Calculated properties

beta-LiAl by vdW-DF2 => cell volume per atom 16.4 Å³/atom
rhombohedral B6P (space group R-3m, #166) by revTPSS => formation energy -0.28 eV atom⁻¹ [measured: formation enthalpy -129.7 kJ/mol (298 K, from white phosphorus; uncertainty up to 25 kcal/mol; assumed Debye temperature used, vapour equilibrium)]
vysotskite (PdS) (space group P42/m, #84) by SCAN => formation energy -0.48 eV atom⁻¹ [measured: formation enthalpy -75 kJ/mol]
MnSiO3 clinopyroxene by PBE (remark: in its own antiferromagnetic order) => net spin moment 0.00 μ_B/atom
zabuyelite (Li2CO3) by r2SCANh => computed energy gap 6.92 eV [measured: optical gap 7.5 eV (roughly, between 7.1 and 7.6 eV by the onset's assumed shape, at 295 K, by reflection electron energy loss spectroscopy)]
AgAlTe2 (space group I-42d) by BLYP => length of lattice vector a 6.555 Å, c-axis lattice parameter 12.446 Å [measured: a = 6.309, c = 11.85 Å (chalcopyrite, 298 K)]
monoclinic MoO2 (space group P21/c) by PBE0 => computed minimum direct band gap 1.29 eV
tetragonal V5Ge3 (space group I4/mcm, #140) by optB86b-vdW => formation energy -0.39 eV atom⁻¹ [measured: formation enthalpy -331.8 kJ/mol (tetragonal, 298 K)]
bixbyite Lu2O3 by LAK => length of lattice vector a 10.477 Å [measured: a = 10.37 Å (cubic)]
Fe3Si (space group Fm-3m) by BLYP => length of lattice vector a 5.681 Å [measured: a = 5.67 Å (gupeiite)]
hauerite (MnS2) (space group Pa-3) by B3LYP => incompressibility 60 GPa [measured: bulk modulus 76 GPa (hauerite, static compression)]
hexagonal TiB2 by r2SCAN => C66 304 GPa [measured: C66 302.7 GPa (resonant ultrasound spectroscopy)]